Formula; Space group; Theory; Remark; Result; expt.
tremolite Ca₂Mg₅Si₈O₂₄H₂; -; HSEsol; of the electrons alone, at long wavelengths; "refractive index 1.61; birefringence 0.0287"; refractive index 1.622 (tremolite, at 589 nm, single value for birefringent mineral), size of the birefringence 0.028 (tremolite, single crystal, at 589 nm, maximum birefringence)
perovskite CuKF₃; I4/mcm, no. 140; r2SCAN+D4; -; formation energy -2.39 eV/atom; -
L12-ordered Pt₃Co; -; LAK; -; volume 15.2 Å³/atom; volume 14.06 Å³/atom (diffraction)
orthorhombic CsOH; Cmc2₁, no. 36; HSEsol; -; volume 17.6 Å³/atom; -
hedenbergite (FeCaSi₂O₆); -; HSE06+D3; -; "lattice constant a 9.786 Å; lattice constant b 8.952 Å; lattice constant c 5.209 Å; cell angle β 104.43 degrees"; a = 9.843, b = 9.007, c = 5.24 Å (1.4 K, powder neutron diffraction, on the paper's own axes)
α-PtTi; -; vdW-DF-cx; -; formation energy -0.95 eV/atom; -
hexagonal Ce-Ni-Al compound CeNi₂Al₃; P6/mmm, no. 191; r2SCAN; -; cohesive energy 4.63 eV per atom; -
monoclinic sodium cadmium tin sulfide Na₂CdSnS₄; C2, no. 5; revPBE+D3; it relaxed far from the starting structure; "lattice constant a 8.081 Å; lattice constant b 7.965 Å; lattice constant c 6.697 Å; cell angle β 127.62 degrees"; -
rock salt SnTe; -; PBE; -; lattice constant a 6.407 Å; a = 6.313 Å (fcc, 298 K)
tetragonal rutile SnO₂; -; r2SCAN; -; "elastic constant C33 438 GPa; elastic constant C44 99.6 GPa; elastic constant C66 205 GPa"; C33 449.6 GPa (cassiterite (rutile structure), 298 K), C44 103.1 GPa (single crystal, 300 K), C66 207.4 GPa (single crystal)
tetragonal zinc tantalum oxide ZnTa₂O₆; P4₂/mnm, no. 136; r2SCAN+D4; -; static dielectric constant 38.3; ZnTa2O6 (Pbcn): static permittivity 38 (ceramic, microwave frequency)
YGa2; P6/mmm; r2SCAN+rVV10; -; cohesive energy 4.26 eV per atom; -
monoclinic MoO₂; P2₁/c, no. 14; optB86b-vdW; -; formation energy -2.11 eV/atom; formation enthalpy -583.7 kJ/mol (298 K, nonstoichiometric compound)
AlTa₂C MAX phase; P6₃/mmc, no. 194; PBE; -; "lattice constant a 3.093 Å; lattice constant c 13.960 Å"; a = 3.07, c = 13.8 Å (MAX phase)
rock-salt LiBr; Fm-3m; r2SCAN+D4; -; calculated least direct gap 5.94 eV; band gap 7.95 eV (NaCl structure)
Heusler Ni2NbGa; Fm-3m; vdW-DF-cx; -; lattice constant a 5.924 Å; a = 5.956 Å (experimental value quoted from Waki et al.)